Computed values

With DFT (PBEsol), we obtain for RbCaInP2 (P-4m2) ((001)-plane biaxial strain: -1.2%) a wavenumber of the lowest-lying optical phonon at the Brillouin zone centre (negative if imaginary) of 48.34 cm-1. Calculations on Bi4As (I4/mmm) with MACE-MPA-0 (machine-learned potential) (remark: doubtful: it relaxed to a cell whose proportions differ from the given one's by over 8%) yield a wavenumber of the lowest-lying optical phonon at the Brillouin zone centre (negative if imaginary) of -35.92 cm-1. Calculations on WTaRh3Al7 (P312) with PET-OMAD-S (machine-learned potential) yield a wavenumber of the lowest-lying optical phonon at the Brillouin zone centre (negative if imaginary) of 76.90 cm-1. Calculations on In7P5As2 (Imm2) (Imm2 order with 29% unlike pairs) with GFN1-xTB (tight binding) yield a wavenumber of the lowest-lying optical phonon at the Brillouin zone centre (negative if imaginary) of 21.26 cm-1. Calculations on LaScO3 (P3m1) (P = 6 GPa) with DFT (PBEsol) yield a wavenumber of the lowest-lying optical phonon at the Brillouin zone centre (negative if imaginary) of 146.2 cm-1, an average ε∞ of 5.161, a n_avg (long-wavelength limit, mean over directions) of 2.272 and a birefringence (ne − no) of -0.053. Experimentally, LaScO3 (Pnma) has a refractive index of 2.15 (film, ellipsometry at 400 nm). With DFT (PBEsol), we obtain for CsLiTa2O6 (P4/mmm) a wavenumber of the lowest-lying optical phonon at the Brillouin zone centre (negative if imaginary) of -209.8 cm-1 and an average ε∞ of 5.912. With PET-OMat-S (machine-learned potential), we obtain for InGaPAs (R3m) ((0001)-plane biaxial strain: +1%) a wavenumber of the lowest-lying optical phonon at the Brillouin zone centre (negative if imaginary) of 53.41 cm-1. Calculations on AlPO4 (I-4) with SevenNet-0 (machine-learned potential) yield a wavenumber of the lowest-lying optical phonon at the Brillouin zone centre (negative if imaginary) of 106.2 cm-1.